chalcopyrite CuGaTe₂ by hybrid DFT (HSE06) -> calculated least direct gap 1.38 eV; vs expt.: band gap = 1.2 eV
LaSc₂S₄ [Cmcm] by DFT (r2SCAN) -> least plasma energy over polarisations 1.53 eV, ratio of the second-greatest to the greatest of the three principal plasma energies 0.45, share of sunlight that a flat surface absorbs 73 %, transmittance of daylight through a film 200 nm thick 39 %, plasmonic quality −ε1/ε2 at 555 nm 0.00, reflectance at 555 nm 17 %
ZnNi₄O₅ [C2/m] by r2SCAN+U -> shear modulus 100 GPa, Young's modulus 258 GPa
KRuAs [P4/nmm] by rev-vdW-DF2 -> net magnetic moment 0.0 μB/atom
Ta₅Se₄ [I4/m] by DFT (r2SCAN) -> formation energy -0.6 eV/atom
Cd4Te3S [P3m1] by r2SCAN+rVV10 -> calculated least direct gap 0.69 eV
La₂Rh₄Zn₃ [Cmce] by DFT (r2SCAN) -> volume 18 Å³/atom
Mn₃Fe₂Ge₃O₁₂ [Ia3̄d] by r2SCAN+U -> density 5.14 g/cm³, energy above competing phases 16 meV/atom